Simulation summary

crystal  space group  system  theory  result  measured
Ni2Al9  P2_1/c  -  r2SCAN  a-axis length 6.157 angstrom; cell length b 6.205 angstrom; lattice parameter c 8.614 angstrom  -
Nb3Ru  P4/mmm  Mo substituting for Nb (next to 8 Nb), 1 in 24  r2SCAN  a-axis length 4.552 angstrom; lattice parameter c 3.212 angstrom; average of the 8 shortest interatomic distances from the doping site 2.763 angstrom; relative change in volume per atom -0.387 %  -
BaMgAgAl  R3m  -  r2SCAN  a-axis length 4.762 angstrom; lattice parameter c 18.01 angstrom; ρ 4.175 g cm⁻³; mean NN distance 2.910 angstrom; mean bond length at the Al site for 6-fold coordination 2.846 angstrom  -
orthorhombic InS  -  Al incorporated on the S sublattice (Al_S), 1/16 substitution  PBEsol  a-axis length 3.926 angstrom; cell length b 11.44 angstrom; lattice parameter c 3.927 angstrom; average of the 3 shortest interatomic distances from the doping site 2.705 angstrom; relative change in volume per atom -4.433 %  -
PH4I  P4/nmm  freestanding sheet, 1-layer  HSE06+D3  a-axis length 7.335 angstrom  -
W2TiSi2C5  R3m  N substituting for C (site 3 of 5), 1 in 20  r2SCAN  a-axis length 3.142 angstrom; lattice parameter c 41.48 angstrom; average of the 4 shortest interatomic distances from the doping site 2.020 angstrom; relative change in volume per atom -0.492 %  -
alpha-PbBiVO5  -  -  r2SCAN  a-axis length 5.776 angstrom; cell length b 7.151 angstrom; lattice parameter c 7.211 angstrom  a = 5.609, b = 7.111, c = 7.298 Å (298 K, X-ray and neutron diffraction, on the paper's own axes)
D03 Fe3Ge  -  Sn incorporated on the Ge sublattice (Sn_Ge), 1/8 substitution  r2SCAN  a-axis length 5.792 angstrom; average of the 8 shortest interatomic distances from the doping site 2.590 angstrom; relative change in volume per atom 2.068 %  -
O1-NiO2  -  -  r2SCAN+D3(BJ)  a-axis length 2.773 angstrom; lattice parameter c 4.394 angstrom  -
CdZnS2  Pmm2  -  r2SCAN  a-axis length 3.963 angstrom; cell length b 12.11 angstrom; lattice parameter c 5.589 angstrom  -
In2Ga2AsSb3  Pm  -  r2SCAN  a-axis length 7.257 angstrom; cell length b 4.373 angstrom; lattice parameter c 7.631 angstrom  -
Cs3K2AuAs2  R-3m  -  r2SCAN  a-axis length 6.040 angstrom; lattice parameter c 27.73 angstrom; ρ 4.683 g cm⁻³; mean NN distance 3.161 angstrom; smallest interatomic separation 2.523 angstrom  -
CaHf2Ir2  I4/mmm  -  r2SCAN  a-axis length 4.442 angstrom; lattice parameter c 11.12 angstrom; ρ 11.83 g cm⁻³; mean NN distance 2.783 angstrom; smallest interatomic separation 2.586 angstrom  -
orthorhombic BeSiN2  -  Ru incorporated on the Si sublattice (Ru_Si), 1/16 substitution  HSE06  a-axis length 4.991 angstrom; cell length b 5.754 angstrom; lattice parameter c 4.665 angstrom; average of the 4 shortest interatomic distances from the doping site 1.922 angstrom; relative change in volume per atom 1.118 %  -
ZrAuGe2  P4/mmm  -  r2SCAN  a-axis length 4.340 angstrom; lattice parameter c 3.793 angstrom  -
SrPdZnSn2  -  (100) film, about 9 Å thick (on the ordered crystal's own axes)  PBEsol  a-axis length 4.528 angstrom; cell length b 11.27 angstrom; mean NN distance 2.800 angstrom; geometric thickness (center to center of the outermost atoms) 7.185 angstrom  -
RbLiRuF6  P312  -  r2SCAN  a-axis length 5.266 angstrom; lattice parameter c 6.125 angstrom; ρ 3.470 g cm⁻³; mean NN distance 2.036 angstrom; smallest interatomic separation 1.929 angstrom  -
SrScPt2In  I-4m2  Mg incorporated on the In sublattice (Mg_In), 1/5 substitution  r2SCAN  a-axis length 4.360 angstrom; lattice parameter c 11.98 angstrom; average of the 8 shortest interatomic distances from the doping site 2.900 angstrom; relative change in volume per atom -0.415 %  -
PdAu2Al6  C2/m  -  r2SCAN  a-axis length 7.324 angstrom; cell length b 12.67 angstrom; lattice parameter c 4.234 angstrom  -
Ge7Si3  I-4m2  -  r2SCAN  a-axis length 3.961 angstrom; lattice parameter c 27.92 angstrom  -
La7Rh3  P63mc  Ir substituting for Rh, 1 in 12  r2SCAN  a-axis length 10.09 angstrom; lattice parameter c 6.650 angstrom; average of the 9 shortest interatomic distances from the doping site 3.185 angstrom; relative change in volume per atom -0.043 %  -
L10 AuCu  P4/mmm  Si substituting for Au, 1 in 16  r2SCAN  a-axis length 2.880 angstrom; lattice parameter c 3.474 angstrom; average of the 12 shortest interatomic distances from the doping site 2.664 angstrom; relative change in volume per atom -0.786 %  -
DyPd2Sn  Fm-3m  -  PBEsol  a-axis length 6.689 angstrom  a = 6.72 Å (diffraction)
HfZr3O8  C222  Sc incorporated on the Zr sublattice (Sc_Zr) (site 1 of 2), 1/12 substitution  r2SCAN  a-axis length 5.676 angstrom; cell length b 10.62 angstrom; lattice parameter c 5.676 angstrom; average of the 6 shortest interatomic distances from the doping site 2.110 angstrom; relative change in volume per atom -0.133 %  -
Ta3Nb5C6Si2  P3m1  W incorporated on the Ta sublattice (W_Ta) (site 3 of 3), 11.1% W doping  r2SCAN  a-axis length 3.181 angstrom; lattice parameter c 22.79 angstrom; average of the 3 shortest interatomic distances from the doping site 2.139 angstrom; relative change in volume per atom -0.269 %  -
Hg2AsCl2  C2/m  -  r2SCAN  a-axis length 14.10 angstrom; cell length b 8.300 angstrom; lattice parameter c 8.995 angstrom  -
NbOBrI2  C2/m  -  r2SCAN+rVV10  a-axis length 14.07 angstrom; cell length b 3.846 angstrom; lattice parameter c 12.17 angstrom  -
CePd2Ge2  I4/mmm  In substituting for Ge, 10% In  PBEsol  a-axis length 4.319 angstrom; lattice parameter c 10.01 angstrom; average of the 5 shortest interatomic distances from the doping site 2.656 angstrom; relative change in volume per atom 2.455 %  -
Sr2Pd4CuSn3  P-4m2  In incorporated on the Pd sublattice (In_Pd) (site 1 of 3), 1/16 substitution  r2SCAN  a-axis length 4.552 angstrom; lattice parameter c 10.84 angstrom; average of the 4 shortest interatomic distances from the doping site 2.844 angstrom; relative change in volume per atom 1.191 %  -
PdSnS4  C2/m  -  r2SCAN+D3(BJ)  a-axis length 11.24 angstrom; cell length b 3.604 angstrom; lattice parameter c 6.184 angstrom  -
Ba2Ir3AgSn4  C222  Al substituting for Sn (site 1 of 3), 1 in 12  r2SCAN  a-axis length 6.633 angstrom; cell length b 6.626 angstrom; lattice parameter c 10.83 angstrom; average of the 4 shortest interatomic distances from the doping site 2.600 angstrom; relative change in volume per atom -1.092 %  -
Nb5Ge2Sb  Fmmm  Cd substituting for Sb, 1 in 4  r2SCAN  a-axis length 9.632 angstrom; cell length b 9.633 angstrom; lattice parameter c 12.13 angstrom; average of the 10 shortest interatomic distances from the doping site 2.883 angstrom; relative change in volume per atom -0.121 %  -